DFT results

Task: estimate the r2SCAN result for Nb1 O5 Ta1 (Pm, #6) (+1% [001] uniaxial strain).
Answer: calculated energy band gap 2.45 eV

Q: What does PBEsol give for Hf1 O4 Sn1 (P-4m2, #115)?
A: The volume per atom is 11.2 Å³/atom.

Task: estimate the PBEsol result for Co2 Fe1 Te4 (C2/m, #12) (pressurized to 10 GPa).
Answer: electronic density of states near the Fermi level (within about 0.2 eV) 0.683 states/eV per atom, spin polarization near the Fermi level -0.74 % and largest on-site spin moment 0.578 μ_B

Q: What does PBE give for a 2D form of O3 Sn2 Zn1 (under an in-plane biaxial strain of +4%)?
A: The strain-induced change in total energy is 20.30 meV/atom and the average in-plane stress (tensile positive) is 2.131 N/m.

Task: estimate the LDA result for Mg (I4/mmm, #139) (remark: doubtful).
Answer: mean Fermi speed 10.51 10⁵ m/s

Task: estimate the Stillinger-Weber (force field) result for Cd3 S5 Se1 Zn3 (P3m1, #156).
Answer: C44 32.15 GPa, Hill-averaged Poisson ratio 0.291, longitudinal acoustic velocity (polycrystalline average) 5.141 km s⁻¹, polycrystalline shear wave velocity 2.792 km s⁻¹ and θD^el 328.0 K

Q: What does PET-OMat-S (machine-learned potential) give for Ag (Im-3m)?
A: The volume per atom is 17.9 Å³/atom.
Experimentally, Ag (Fm-3m) has a volume of 17.05 Å³/atom (293 K, diffraction).

Q: What does PBE give for Ga2PAs (Cm)?
A: The calculated min. direct gap is 1.201 eV.
Measurements on GaP0.5As0.5 (alloy, F-43m) find a smallest direct gap of 2.04 eV (polycrystal, 1e+17 carriers per cm³, 300 K, electroreflectance).